First-principles data

With r2SCAN, we obtain for the V-phase Ti4Ni4Si7(501) surface (ISPIN = 1) an electron work function of 4.42 eV.
In the lab, Zn2Mo3O8 (P63mc) shows a smallest direct gap of 1.9 eV (single crystal, photoelectrochemical photocurrent spectrum) and a band gap of 1.75 eV (polar hexagonal A2Mo3O8 (kamiokite type), single crystal, optical transmittance). With HSE06, we obtain for hexagonal Zn2Mo3O8 [P6_3mc] a computed direct gap Eg^dir of 2.92 eV and a computed Eg (with SOC) of 2.92 eV.